Computed values

formula & space group & system & experiment & theory & remark & highest optical phonon frequency at Γ [1/cm] \\
\hline
Ba₂O₅RbTa & Immm, orthorhombic & +1.6% (010) biaxial strain & - & r2SCAN & without LO-TO splitting & 672 \\
MnAl (manganese aluminum) & Cmcm, orthorhombic & - & - & r2SCAN & without LO-TO splitting & 413 \\
Br₃LiSn & P2₁/m, monoclinic & under +2.25% shear between [100] and [010] & - & r2SCAN & without LO-TO splitting & 329 \\
ordered PbZr₀.₅Hf₀.₅O₃ & R3m, rhombohedral & - & - & HSE06 & without LO-TO splitting & 809 \\
Mo₄NbRu & Cmm2, orthorhombic & - & - & PBEsol & without LO-TO splitting & 257 \\
NaBO₂ (sodium metaborate) & Cmc2₁, orthorhombic & +1.5% axial strain in the [010] direction & - & PET-OMat-S+D3(BJ) (machine-learned potential) & doubtful: it relaxed to a cell whose proportions differ from the given one's by over 8%; without LO-TO splitting & 1432 \\
Pd₃S₅Se & P3m1, trigonal & - & - & r2SCAN+D3(BJ) & without LO-TO splitting & 328 \\
wurtzite magnesium telluride & P6₃mc, hexagonal & under +1.5% shear between [112̄0] and [11̄00] & - & PBEsol & without LO-TO splitting & 260 \\
Th3P4-type hafnium(IV) nitride & - & +3% axial strain in the [110] direction & - & HSE06 & without LO-TO splitting & 706 \\
ordered CsCaAs₀.₅P₀.₅ & P4mm, tetragonal & - & - & PBEsol & without LO-TO splitting & 235 \\
ordered Ga₀.₂₅Al₀.₇₅P & P3m1, trigonal & - & - & PBEsol & without LO-TO splitting & 457 \\
ordered AgInS₁.₅Se₀.₅ & C2, monoclinic & - & - & r2SCAN & without LO-TO splitting & 318 \\
In2AlAsSb2 & I-4m2 & +4.5% biaxial strain in the (001) plane & - & r2SCAN & without LO-TO splitting & 299 \\
HgGa2S2Se2 & C2 & +1.5% shear strain between [100] and [010] & - & PBEsol & without LO-TO splitting & 340 \\
CsPSSe₂ & Immm, orthorhombic & - & - & PET-OMAD-S (machine-learned potential) & without LO-TO splitting & 506 \\
LaLuO₆Y₂ & Pm, monoclinic & - & - & PBEsol & without LO-TO splitting & 576 \\
CaS₃Sn₂ & I4/mmm, tetragonal & - & - & PET-OMAD-S (machine-learned potential) & without LO-TO splitting & 224 \\
Ca₂Pd₃Si & R3̄m, rhombohedral & - & - & optPBE-vdW & without LO-TO splitting & 260 \\
Ag₄As₂Sr & R3̄m, rhombohedral & - & - & PBEsol & without LO-TO splitting & 159 \\
PtRuScZr & F4̄3m, cubic & - & - & LDA & without LO-TO splitting & 249 \\
BiCo₂GaO₆ & R3, rhombohedral & - & - & SevenNet-0 (machine-learned potential) & not the ground state; without LO-TO splitting & 535 \\
SrAuBi & P63/mmc & - & - & PBEsol & without LO-TO splitting & 129 \\
BiOSbSr₄ & I4mm, tetragonal & - & - & r2SCAN & without LO-TO splitting & 283 \\
CdI2-type hafnium disulfide & - & under +1.5% shear between [11̄00] and [112̄0] & unstrained HfS2 (1T, P-3m1): highest zone-centre phonon 340.2 cm⁻¹ (300 K, Raman scattering) & r2SCAN+D3(BJ) & without LO-TO splitting & 336 \\